GGA-PBEsol predicts that a (110) film of RuRhAl2 (about 10 Å thick) has a work function of 4.82 eV.

PET-OMat-S+D3(BJ) (machine-learned potential) gives TiSn2S6 (C2/m, no. 12) (remark: without LO-TO splitting) a top zone-centre optical mode of 348 cm^-1.

SevenNet-l3i5 (machine-learned potential) gives a (100)-oriented WGeSi surface (I4mm, no. 107) (4.9 Å thick layer) a specific surface energy of 2.08 J m-2.

RPBE predicts that the point defect V_Sc^{0} (site 3 of 3) in Sc5InN6 (Cmmm, no. 65) (24-atom host supercell, chemical potentials taken from the elemental phases) (remark: doubtful: it includes the strain energy of another functional's geometry) has an energy of formation of 8.64 eV.

GGA-PBE predicts that the point defect Sb_i^{0} in Ga3AsSb2 (P3m1, no. 156) (cell size N_atoms = 24) has a DOS within ~0.4 eV of E_F of 0.144 states/eV per atom.

GGA-PBEsol predicts that the (11-20) surface of AlB2-type TiB2 (P6/mmm) (9.1 Å film) has a ⟨d_NN⟩ of 1.925 Å, a film thickness t from the outermost nuclear positions of 7.564 Å and a shortest interatomic contact of 1.692 Å.

Stillinger-Weber (force field) gives the (010) surface of Cd3ZnS2Se2 (Cm) (10.3 Å film) a specific surface energy of 0.88 J m-2.

As measured, undoped TlI (Cmcm) has a band gap of 2.79 eV. GGA-PBE gives a neutral Tl vacancy in TlI (I4/mmm) (under +1% of biaxial strain in the (001) plane, 32-atom cell) a theoretical max. energy gap near E_F of 2.229 eV and a theoretical highest occupied to lowest unoccupied eigenvalue gap of 0.000 eV.

GGA-PBE predicts that Ti3CN2 (P-3m1) has a DOS within ~0.4 eV of E_F of 0.374 states/eV per atom.

GGA-PBE gives a (11-20)-oriented Mg2CdZnO4 surface (P3m1, no. 156) (4.9 Å thick layer) an ionization potential of 5.58 eV.

PW91 gives a thin film exposing the (010) face of titanium monosilicide (~8 Å thick, outermost Ti replaced by Hf) a DOS within ~0.2 eV of E_F of 0.682 states/eV per atom.

GGA-PBE gives the point defect H_i^{0} in niobium gallium carbide (P63/mmc, no. 194) (cell size N_atoms = 32) a DOS within ~0.4 eV of E_F of 0.372 states/eV per atom.

GGA-PBE predicts that a (100)-oriented monoclinic gallia surface (18.2 Å thick layer) has an ionization potential of 7.02 eV.

GGA-PBEsol predicts that Pb substituting for Ga (site 3 of 5) in Ga5AlAs4Sb2 (P1) (1 in 10) (remark: doubtful) has a ΔE_sub of 1.50 eV.

GGA-PBEsol predicts that TiNbC2 (R-3m, no. 166) (remark: doubtful: it includes the strain energy of another functional's geometry) has a formation enthalpy of -0.81 eV per atom.

GGA-PBEsol gives a (110)-oriented rock salt zirconium mononitride surface (Fm-3m, no. 225) (6.5 Å thick layer) (remark: doubtful: it includes the strain energy of another functional's geometry) a specific surface energy of 2.92 J m-2.

GGA-PBEsol predicts that the (11-20) facet of ilmenite sodium bismuthate(V) (8.4 Å thick layer) has an ionization potential of 6.88 eV.

When bulk SnSe (orthorhombic (GeS-type, Pnma)) is measured, the smallest direct gap is 1.07 eV (single crystal, 20 K, photoreflectance). HSE06@PBE gives a two-dimensional crystal of orthorhombic tin(II) selenide (Pnma, no. 62) (1-layer-thick film) a theoretical smallest valence-to-conduction band gap at the same k-point of 1.663 eV.

DFT-LDA predicts that the point defect V_Se^{0} (next to 3 W) in TaW2SnSe3S5 (P3m1, no. 156) (48-atom host supercell, chemical potentials taken from the elemental phases) (remark: doubtful: it includes the strain energy of another functional's geometry) has an energy of formation of 3.38 eV.

r²SCAN gives the point defect Ga_Al in Cr2AlB2 MAB phase (+1% biaxial strain in the (100) plane (indexed on the ordered cell), 1 in 5) (remark: doubtful: it includes the strain energy of another functional's geometry) a ΔE_sub of 0.82 eV.

SevenNet-l3i5 (machine-learned potential) gives the point defect V_Ta^{0} (site 3 of 3) in Ta3NbO10 (Amm2, no. 38) (28-atom host supercell, chemical potentials taken from the elemental phases) an energy of formation of 17.90 eV.

SevenNet-0 (machine-learned potential) gives the point defect Se_P in Al4P2AsSb (P-42m, no. 111) (1/8 substitution) a ΔE_sub of -0.24 eV.

DFT-LDA predicts that magnesium metasilicate (C2/m, no. 12) has an electron effective mass of 0.43 m₀.

GGA-PBEsol predicts that a (100)-oriented PbFCl-type samarium oxychloride surface (3.9 Å thick layer) (remark: doubtful: the cell isn't fully relaxed) has an ionization potential of 5.66 eV.

rVV10 predicts that the point defect La_Y in yttrium monobromide (P-3m1, no. 164) (La doping level: 12.5%) has a DOS within ~0.4 eV of E_F of 0.930 states/eV per atom.

PET-MAD-S 1.6 (machine-learned potential) predicts that La4Ag8MgIn3 (Pm-3m, no. 221) has a Debye temperature (elastic) of 117.9 K.

GGA-PBE gives the (100) surface of Co2GeSi (P21) (8.9 Å film) (remark: doubtful: it includes the strain energy of another functional's geometry) a specific surface energy of 1.38 J m-2.

GGA-PBE gives a (110)-oriented KTlI2 surface (P4/mmm, no. 123) (12.2 Å thick layer) a theoretical smallest valence-to-conduction band gap at the same k-point of 2.792 eV.

r²SCAN predicts that a (11-20)-oriented GeSnSSe surface (R3m, no. 160) (8.0 Å thick layer) has a conduction band minimum below the vacuum level of 3.84 eV.

r²SCAN gives a (100)-oriented Co2AgCu4 surface (C2/m, no. 12) (5.3 Å thick layer) a magnetization M of 0.57 μ_B/atom.

GGA-PBE predicts that a (001)-oriented RuNiSi2 surface (P21, no. 4) (13.7 Å thick layer) has a work function of 4.45 eV.

r²SCAN+D3(BJ) predicts that a two-dimensional crystal of 1T-tantalum(IV) sulfide (5 monolayers) has a DOS within ~0.2 eV of E_F of 0.515 states/eV per atom.